DFT results

* Sr2H2ClBr (P4mm): GLLB-SC harmonic mean of the directional hole effective masses 0.938 m_0
* L12 PdFe3 (Pm-3m), no spin: r²SCAN+rVV10 theoretical band gap 0.0 eV
* NbP (I41md), (110) biaxial strain, ε_∥ = +3%, ε_⊥ = 0: SevenNet-0 (machine-learned potential) E(ε) − E(0) 32.31 meV per atom, mean in-plane normal stress in the tension-positive convention 9.780 GPa
* W2V2S5Te3 (Cm), ε_biax = -2.4% in the (100) plane: PBE+D3(BJ) E(ε) − E(0) 10.22 meV per atom, mean in-plane normal stress in the tension-positive convention -3.193 GPa
* Cd3Zn3S5Se (P3m1), +3% [11-20] uniaxial strain, lateral dimensions fixed: HSE06@PBE theoretical smallest direct gap 2.092 eV
* ZrVC2 (C2/m), ε_[100] = -0.8%, uniaxial: PET-OMat-S (machine-learned potential) E(ε) − E(0) 0.762 meV per atom, stress along the uniaxial loading direction (positive for tension) -2.755 GPa
* ordered Zr0.5Ti0.5N (P-6m2): DFT-PBEsol lowest zone-center optical phonon frequency (negative if imaginary) 212.0 cm⁻¹
* CuNbO3 (R-3c), (0001) biaxial strain, ε_∥ = +2%, ε_⊥ = 0: DFT-PBE E(ε) − E(0) 12.05 meV per atom
* MoAg (Cmmm): PET-OMAD-S (machine-learned potential) Voigt–Reuss–Hill shear modulus 58.97 GPa, aggregate Young's modulus Y (VRH) 160.7 GPa
* β-Si3N4, ε_biax = -1.6% in the (0001) plane: GFN1-xTB (tight binding) average volume per atom 11 Å^3/atom; vs expt.: unstrained Si3N4 (P63/m): volume 10.39 Å³/atom (200 K, diffraction)
* MoPtTe4 (P-6m2): DFT (r2SCAN) DOS within ~0.2 eV of E_F 0.456 states/eV per atom
* ordered WS0.5Se1.5 (P3m1), ε_[1-100] = +1%, uniaxial: HSE06@PBE theoretical band gap 1.2 eV